BaAuZnGa2 (I-4m2) by DFT-LDA → volume 21 Å³ per atom
Cd4SnS5 (I4/mmm) by DFT (PBEsol) → volume 20 Å³ per atom
La2W4SiGe3C2 (I4mm), +0.8% axial strain in the [110] direction by DFT (PBEsol) → volume 17 Å³ per atom
beta-cristobalite SiO2 (I-42d), +3% biaxial strain in the (110) plane by Tersoff (force field) → volume 16 Å³ per atom [experimental value: unstrained SiO2 (P3221): volume = 12.55 Å³/atom (diffraction)]